HSE06 run on mullite-type Bi2Ga4O9 finished: computed direct band gap = 4.28 eV [observed: band gap 2.75 eV (powder)]
r2SCAN run on Mg6Ag3Cd in P21/m, no. 11, (31-1) surface plane finished: surface energy γ = 0.81 J/m2
HSE06+D3 run on Cu2ZnSiTe2S2 in P1, no. 1 finished: computed direct band gap = 2.30 eV, computed SOC-corrected band gap = 2.19 eV, crystallographic density D_x = 5.29 g/cc, signed distance to the hull of all other phases (positive above) = 32 meV per atom
r2SCAN run on Sc6Al2O in Fm-3m, no. 225 (remark: the magnetic order is undecided) finished: magnetization M = 0.00 μ_B/atom
r2SCAN run on ZnZr4N3 in P63/mmc, no. 194 finished: E_form = -1.50 eV per atom
PBEsol run on Rh2Sn in Pnma finished: crystallographic density D_x = 11.60 g/cc, signed distance to the hull of all other phases (positive above) = -6 meV per atom, electronic DOS g(E_F) = 1.01 per eV per atom
r2SCAN run on Sc2Co3Ge5 in Cmc21 finished: shear elastic modulus = 63 GPa, modulus of elasticity in tension = 162 GPa
RPBE run on NaPt4Si4 in I422, (100) surface finished: adsorption energy of atomic carbon at the GGA-RPBE level = 2.668 eV, RPBE adsorption energy of CH3 = -0.06 eV, DFT-RPBE adsorption energy of atomic carbon minus that of CH3 = 2.72 eV
r2SCAN run on Y3BiTe2 in Immm, (103) surface finished: workfunction = 3.15 eV
G₀W₀@r2SCAN (with r2SCAN's spin-orbit coupling added) run on BaIn2Te2Se2 in F222, no. 22 finished: computed direct bandgap E_g,dir (G0W0 with SOC) = 2.85 eV, smallest vertical gap minus band gap by single-shot GW including spin-orbit effects = 0.32 eV
r2SCAN run on CrRu3 in P63/mmc, no. 194, (10-12) surface plane finished: surface energy γ = 2.80 J/m2
a search for hops corrected in HSE06 (with a learned potential, which alone relaxed some or all structures) run on rock salt ZnO in Fm-3m, no. 225 finished: E_m (H_i, lowest-barrier path, HSE06) = 0.338 eV
r2SCAN run on Ni2SnP in Pnma, no. 62 finished: magnetization M = 0.00 μ_B/atom
r2SCAN run on Ta7Nb8C16Bi in P-1, no. 2, (312) surface plane finished: workfunction = 3.53 eV
r2SCAN run on Zn2Sn2SbP3 in C2, no. 5 finished: crystallographic density D_x = 4.92 g/cc, signed distance to the hull of all other phases (positive above) = 34 meV per atom, E_coh per atom = 2.97 eV per atom
HSE06 run on InNb3O9 in C2/c, no. 15 finished: computed energy band gap = 5.18 eV